First-principles data

Formula; Symmetry; Case; experimental value; Functional; Remark; Result
zinc-blende beryllium oxide; -; -; BeO (wurtzite, P63mc): band gap 10.6 eV; HSE06 hybrid DFT; -; calculated band gap 8.67 eV
MgCdZn2; I4/mmm; on the lattice of MgAuZn2; -; WC; -; "density of states within about 0.2 eV of the Fermi level 0.293 states/eV per atom; mean Fermi velocity 11.60 10⁵ m/s"
In2Se5; I4/m; -; -; r2SCAN meta-GGA; -; elastic Debye temperature 195.1 K
tetragonal AlB2P2As; I-4m2, tetragonal; biaxially strained by -1.5% in the (100) plane; -; PBEsol+D3(BJ)+SOC; -; calculated band gap 0.26 eV
NaAlHfO4; I-4; -; -; TM; -; mean electron mass 0.54 m_e
chalcopyrite ZnSnAs2; I-42d; -2.4% uniaxial strain along [001]; -; HSE06 hybrid DFT; without LO-TO splitting; top optical phonon 237 cm-1
orthorhombic ordered Ac2NOBr0.5Cl0.5; C222, orthorhombic; -; -; DFT (PBEsol); doubtful; hole mass (harmonic mean over directions) 1.354 m_e
hexagonal molybdenum trioxide; P63, hexagonal; -; MoO3 (Pnma): volume 12.69 Å³/atom (diffraction); DFT-LDA; -; volume 11.7 Å³/atom
CuRh3; I4/mmm; -; -; DFT (PBEsol); without LO-TO splitting; top optical phonon 255 cm-1
cubic silver tetracyanoborate; P-43m, cubic; -3% axial strain in the [001] direction; -; SevenNet-l3i5 (machine-learned potential); -; "energy relative to the unstrained cell 0.481 meV/atom; uniaxial stress, positive in tension -0.262 GPa"
orthorhombic ordered RbLiZn0.5Cd0.5Se2; C222, orthorhombic; with the lattice vectors of Rb2Li2MgZnSe4; -; HSE06 hybrid DFT; -; calculated band gap 2.75 eV
orthorhombic Cu2GeS2Te; Imm2, orthorhombic; -2% axial strain in the [010] direction; -; r2SCAN-L; -; volume 20.9 Å³/atom